Simulation summary

tetragonal AlCuPt2 (P4/mmm) | EAM (force field) (remark: doubtful: it relaxed to a cell whose proportions differ from the given one's by over 8%) | average volume per atom: 14.0 Å3/atom
orthorhombic SnGa2CuSr (Imm2) | DFT-r2SCAN | DOS near EF (about ±0.2 eV): 0.341 states/eV per atom | Drude ħω_p (rms average over x, y and z): 5.603 eV | ρ0λ averaged over transport directions: 14.23 10⁻¹⁶ Ω m²
orthorhombic ordered In0.6Ga0.4P0.6As0.4 (Imm2), +2% biaxial strain in the (001) plane, other dimensions held | HISS | calculated min. direct gap: 1.393 eV | elastic strain energy: 10.02 meV per atom | average of the two in-plane principal stresses (tension taken as positive): 3.188 GPa
tetragonal Al2InZr (P4/mmm) | r2SCAN-L (remark: doubtful) | ⟨vF⟩: 6.197 10⁵ m/s
tetragonal RaBaTe6 (P-4) | DFT-PBEsol | me*: 0.19 m₀
orthorhombic BiF3 (bismuth fluoride) (Cmcm) | BEEF-vdW | calculated band-gap energy: 4.93 eV
monoclinic ordered Mg1.5Zn0.5SiO4 (Cm) | DFT-PBEsol | direction-averaged optical dielectric constant: 3.575 | static refractive index n(0) averaged over directions: 1.891
In3GaAl2N6 (P3m1), +2.4% biaxial strain in the (0001) plane, other dimensions held | DFT-PBEsol | elastic strain energy: 16.32 meV per atom | average of the two in-plane principal stresses (tension taken as positive): 7.925 GPa
monoclinic InGe2 (C2/m) | RPA@r2SCAN (remark: doubtful: it includes the strain energy of another functional's geometry) | E_form: 0.35 eV/atom
orthorhombic tricopper germanide, +1% biaxial strain in the (010) plane | DFT-PBEsol | DOS near EF (about ±0.2 eV): 0.281 states/eV per atom | elastic strain energy: 1.289 meV per atom | average of the two in-plane principal stresses (tension taken as positive): 1.704 GPa
SiP (P-3m1), -1% biaxial strain in the (0001) plane | revM06 | calculated min. direct gap: 4.178 eV [experiment: unstrained SiP (Cmc21): band gap = 1.71 eV]
orthorhombic YSbO4 (Cmmm) | vdW-DF-cx | direction-averaged hole mass mh (harmonic mean): 1.954 m₀